DFT results

compound, space group, method, remark, result, experiment
triclinic Hg2MnF6, "P-1, no. 2", r²SCAN+U+rVV10, -, highest magnetic moment on any atom 3.26 Bohr magnetons; μ0M 0.00 T; energy by which FM order is favored over the best competing order -15 meV per magnetic atom, -
monoclinic Mn(SCN)2 (manganese(II) thiocyanate), "C2/m, no. 12", r²SCAN+rVV10, -, highest magnetic moment on any atom 3.93 Bohr magnetons; μ0M 0.00 T; energy by which FM order is favored over the best competing order -52 meV per magnetic atom, "ordered moment 4.02 μB (for Mn, 1.5 K, neutron powder diffraction)"
monoclinic Cr2RuSb6, "P21/c, no. 14", r²SCAN+rVV10, -, highest magnetic moment on any atom 2.79 Bohr magnetons; μ0M 0.00 T; absolute spin polarisation at the Fermi level 0.00 %; energy by which FM order is favored over the best competing order -133 meV per magnetic atom, -
hexagonal MnO (manganese(II) oxide), "P63/mmc, no. 194", r²SCAN+U, -, highest magnetic moment on any atom 4.09 Bohr magnetons; μ0M 0.00 T; energy by which FM order is favored over the best competing order -90 meV per magnetic atom, MnO (Fm-3m): ordered moment 4.79 μB (for Mn)
monoclinic CaNi3Se4, "P2/m, no. 10", r²SCAN, -, highest magnetic moment on any atom 1.28 Bohr magnetons; μ0M 0.00 T, -
cubic TaNb7Mn16Sn8, "Fm-3m, no. 225", r²SCAN, -, highest magnetic moment on any atom 3.50 Bohr magnetons; μ0M 0.96 T; absolute spin polarisation at the Fermi level 34 %; energy by which FM order is favored over the best competing order 174 meV per magnetic atom, -
rhombohedral SrCr2ReO6, "R-3, no. 148", r²SCAN+U, the magnetic order is undecided, highest magnetic moment on any atom 2.39 Bohr magnetons; μ0M 0.26 T; energy by which FM order is favored over the best competing order -89 meV per magnetic atom, -
YRuVO6, P-1, r²SCAN+rVV10, -, highest magnetic moment on any atom 0.99 Bohr magnetons; μ0M 0.01 T; absolute spin polarisation at the Fermi level 10 %, -